compound, symmetry, case, method, remark, volume per atom [Å^3/atom], experimental value
orthorhombic ErHfC₄, Pmmm, -, PET-OMat-S (machine-learned potential), -, 10, -
orthorhombic Pb₄C₃Ge, Amm2, -, PBEsol, -, 21, -
tetragonal ZnO, P4/nmm, -, rev-vdW-DF2, -, 14, ZnO (P63mc): volume 11.80 Å³/atom (diffraction)
cubic K₂CuGaH₆, Fm-3m, at 3 GPa, PBEsol, -, 10, -
ScGaAl2O6, R3, -, CHGNet 0.3.0 (machine-learned potential), -, 10, -
monoclinic W₂S₃Se, P2/m, -, r²SCAN+D3(BJ), -, 19, -
FeAs, P63/mmc, started as wurtzite, PET-OMat-S (machine-learned potential), not the ground state, 18, FeAs (Pnma): volume 13.81 Å³/atom (diffraction)
tetragonal SiGe, I-4m2, -, PBE, -, 17, -
trigonal HfTa, P-3m1, -, PBEsol, -, 20, -
tetragonal Ba₂SrSn₃O₉, P4/mmm, +3% equibiaxial strain in (001), PET-MAD-S 1.6+D3(BJ) (machine-learned potential), -, 14, -
Hf3ZrO8, Pmm2, +3% biaxial strain in the (010) plane, PET-OMat-S+D3(BJ) (machine-learned potential), -, 12, -
orthorhombic Ba₃Co₄Pt₄, Cmcm, -, PBE, -, 22, -